At the SevenNet-l3i5+D3(BJ) (machine-learned potential) level, SrMnO3 [C2221] (+1.5% biaxial strain in the (001) plane) (remark: not the ground state) shows a V/N of 12.3 Å3/atom. In experiments on unstrained SrMnO3 (P63/mmc), the volume is 11.64 Å³/atom (diffraction). At the optB88-vdW level, a sheet of Sb2S3 (+0.75% biaxial strain in its plane) shows an E$_{vac}$ − E$_{VBM}$ of 5.65 eV. According to GGA-PBEsol, WMoGeSi3 [Amm2] has a longest Si–neighbour distance in the first coordination sphere of 2.700 Å. At the GGA-PBEsol level, In4O4SSe [Pmmm] (+1% biaxial strain in the (001) plane) shows an E$_{strained}$ − E$_{unstrained}$ of 1.953 meV per atom and a mean in-plane normal stress in the tension-positive convention of 1.944 GPa.